rhombohedral magnesium cadmium telluride (MgCdTe2) (R3m, no. 160), -1% strain applied along the [0001] axis by HSE06 hybrid DFT => calculated band gap 2.2 eV
trigonal cesium sodium tantalum oxide (Cs2NaTa3O9) (P-3m1, no. 164) by HSE06 hybrid DFT => calculated band gap 3.3 eV
tetragonal intermetallic RuPt (P4/mmm, no. 123), applied [100]–[001] shear of +4.5% by HSE06 hybrid DFT => calculated band gap 0.0 eV
rhombohedral Ti3S3Se2Te (R3, no. 146), at 1.5 gigapascals by rVV10 => calculated band gap 0.0 eV
hexagonal lithium tin arsenide (LiSnAs) (P63mc, no. 186) by HSE06 hybrid DFT => calculated band gap 0.0 eV
rhombohedral magnesium zinc sulfide (Mg2Zn3S5) (R3m, no. 160) by rMGGAC => calculated band gap 3.6 eV
tetragonal tin selenide (SnSe) (I4/mmm, no. 139), at 2 gigapascals by rVV10 => calculated band gap 0.0 eV; vs lab value: SnSe (orthorhombic (GeS-type, Pnma)) at ambient pressure: band gap = 0.99 eV (single crystal, 20 K, x-polarised optical absorption)
trigonal AlBPSb (P3m1, no. 156), biaxially strained by +2% in the (0001) plane by DFT-LDA => calculated band gap 0.8 eV
orthorhombic intermetallic WMoRu3Ir3 (Amm2, no. 38) by HSE06 hybrid DFT => calculated band gap 0.0 eV
tetragonal intermetallic LaPd2Au4 (I4/mmm, no. 139), keeping the SrPd2Au4 lattice by HSE06 hybrid DFT => calculated band gap 0.0 eV
tetragonal BaMgAsH (P4/nmm, no. 129) by r2SCAN meta-GGA => calculated band gap 1.7 eV
orthorhombic Zr3SiSe (Cmcm, no. 63) by HSE06 hybrid DFT => calculated band gap 0.0 eV
O1-NiO2 (P-3m1, no. 164), +0.75% strain applied along the [1-100] axis by r2SCAN+D3(BJ) => calculated band gap 1.2 eV
tetragonal intermetallic Sc2AuAl (P4/mmm, no. 123) by HSE06 hybrid DFT => calculated band gap 0.0 eV
Al2NP (P3m1), +1% biaxial strain in the (0001) plane, other dimensions held by HSE06 hybrid DFT => calculated band gap 0.7 eV
triclinic ZnC4H4SeS3 (P1, no. 1) by HSE06 hybrid DFT => calculated band gap 3.1 eV
zincblende GaSb by TM => calculated band gap 0.4 eV; vs lab value: band gap = 0.67 eV (direct)
monoclinic intermetallic CuAuAg4 (C2/m, no. 12) by HISS => calculated band gap 0.0 eV
hexagonal W4ZnGeC2 (P-6m2, no. 187) by HSE06 hybrid DFT => calculated band gap 0.0 eV
rhombohedral indium aluminum phosphide (In4AlP5) (R3m, no. 160) by HSE06 hybrid DFT => calculated band gap 1.7 eV; vs lab value: Al0.2In0.8P (P63mc): band gap = 1.8 eV (nanostructure, 300 K, broad cathodoluminescence peak assigned to the shell)
monoclinic Ca2ICl3 (Cm, no. 8) by HSE06 hybrid DFT => calculated band gap 5.3 eV
cubic calcium silver arsenide (CaAgAs) (F-43m, no. 216) by B1WC => calculated band gap 0.5 eV
WNb2C3 (Cm) by HSE06 hybrid DFT => calculated band gap 0.0 eV
cubic lead silicide (Pb5Si3) (P-43m, no. 215) by optB86b-vdW => calculated band gap 0.0 eV